DFT results

compound, symmetry, case, theory, remark, result, experiment
LiRuF6, R-3, -, LDA, -, net magnetic moment 0.4 μB per atom, -
FrLi₃S₂, #164, (10-10) plane strained biaxially by +1%, r²SCAN, -, lattice constant c 6.639 Å; density 2.502 g/cm³; mean distance to the nearest neighbour 2.507 Å; shortest distance from S to its first shell of neighbours 2.229 Å; longest distance from S to its first shell of neighbours 2.230 Å, -
MgZnO₂, #141, with the lattice vectors of MgNiO₂, r²SCAN, -, theoretical smallest direct gap 4.260 eV, "MgZnO2 (alloy, P63mc): band gap = 4.5 eV (film)"
MgCu₂GeTe₄, #121, at a pressure of 4 GPa, HSE, -, volume 27 Å³ per atom, -
In₅P₄As, #44, -, GFN1-xTB (tight binding), -, shear modulus (Hill average) 23.24 GPa; Young's modulus (Hill average) 62.25 GPa; Poisson's ratio (Hill average) 0.339; Vickers hardness (empirical estimate) 3.510 GPa; longitudinal speed of sound in a polycrystal 4.471 km/s; transverse speed of sound in a polycrystal 2.206 km/s, -
Sn₂PbSi, #187, "[0001] axis strained by -3%, remaining dimensions unchanged", mBEEF, -, theoretical band gap 0.0 eV, -
Sc₃TiBi₂P₂, #156, -, WC, doubtful: it includes the strain energy of another functional's geometry, formation energy -1.0 eV per atom, -
TaVN, #164, -, HSE, -, density of states within about 0.2 eV of the Fermi level 0.449 states/eV per atom, -
CaSr₂Sb₂, #164, -, vdW-DF3-opt1, -, elastic Debye temperature 187.2 K, -
stannite Cu2ZnGeSe4, I-42m, -2% biaxial strain in the (001) plane, r²SCAN, -, "energy relative to the unstrained cell 4.642 meV/atom; mean in-plane stress, positive in tension -1.740 GPa", -
Cd₂HgS₃, #186, -, PET-OMat-S (machine-learned potential), -, volume 26 Å³ per atom, -
SrAg₂S₂, #164, -, MS1, -, formation energy -0.9 eV per atom, -
Zn₄Al₃GaP₄O₄, #1, -, MACE-MPA-0 (machine-learned potential), -, transverse speed of sound in a polycrystal 2.984 km/s; elastic Debye temperature 397.8 K, -
Bi₂ScAlO₆, #146, -, rSCAN, -, energy of mixing from BiAlO3 and BiScO3 in the R3c structure 10.22 meV/atom, -
chalcopyrite AgInS₂, -, -, HISS, without LO-TO splitting, highest zone-center phonon frequency 349 cm⁻¹, -
In, I4/mmm, -, sX-LDA, -, theoretical band gap 0.0 eV, "band gap = 0 eV (a metal, no gap)"
ZnCuAg4, C2/m, -, HSE, -, bulk modulus 95 GPa, -
Zr₂ZnAl₃, #166, -, HISS, without LO-TO splitting, highest zone-center phonon frequency 473 cm⁻¹, -
ZnBiCl, Cmcm, -, GGA-PBEsol, doubtful: it includes the strain energy of another functional's geometry, formation energy -0.4 eV per atom, -
Zr₄CN₃, #166, shear strain of +4.5% between the [0001] and [1-100] directions, r²SCAN+SOC, -, theoretical band gap 0.0 eV, -
CuAgZnSiSTe₃, #1, (001) plane strained biaxially by +0.8%, MACE-MPA-0 (machine-learned potential), -, "energy relative to the unstrained cell 0.497 meV/atom; mean in-plane stress, positive in tension 0.370 GPa", -
Zn₂GeO₄, #121, -, LDA, -, theoretical band gap 2.0 eV, Zn2GeO4 (R-3): band gap = 4.68 eV
BaTi₂As₂O, #123, -, PBEsol+DMFT, -, largest lasting moment of a d shell in the paramagnet 0.252 μB; largest instantaneous moment of a d shell 1.512 μB; mass enhancement of the quasiparticles 1.318, -
Te4SbAs3I4, Cm, -, DD-PBE0, -, theoretical band gap 1.2 eV, -
BaCu₂HfS₄, #23, -, SCAN, doubtful: it includes the strain energy of another functional's geometry, formation energy -1.4 eV per atom, -
KRb₂Cu₃AsP, #160, -, GGA-PBEsol, -, hole mass (harmonic mean over directions) 1.071 m_e; shear modulus (Hill average) 8.78 GPa; Young's modulus (Hill average) 23.64 GPa; highest zone-centre vibration of the computed cell 362.2 cm⁻¹; energy of mixing from KRb2Cu3P2 and KRb2Cu3As2 in the R-3m structure 0.025 meV/atom; Poisson's ratio (Hill average) 0.346, -
Pb4CdS5, R-3m, -, revPBE0, -, theoretical smallest direct gap 1.768 eV; shear modulus (Hill average) 20.76 GPa; Young's modulus (Hill average) 55.67 GPa; elastic constant C11 82.18 GPa; elastic constant C12 49.95 GPa; elastic constant C13 42.85 GPa, -
Sn₆STe₅, #164, (10-10) plane strained biaxially by -4.5%, r²SCAN, doubtful, energy relative to the unstrained cell 28.53 meV/atom, -
Rb₂NaIrCl₆, #225, -, vdW-DF3-opt2, -, volume 26 Å³ per atom, -
PbGe₂S₂Se, #36, with the lattice vectors of PbSn₂S₂Se, HSE, without LO-TO splitting, highest zone-center phonon frequency 323 cm⁻¹, -
RhPtO₂, #166, -, HSE, -, theoretical band gap 0.0 eV, -
Ba₂Lu₂O₅, #123, at a pressure of 12 GPa, r²SCAN, -, volume 16 Å³ per atom, -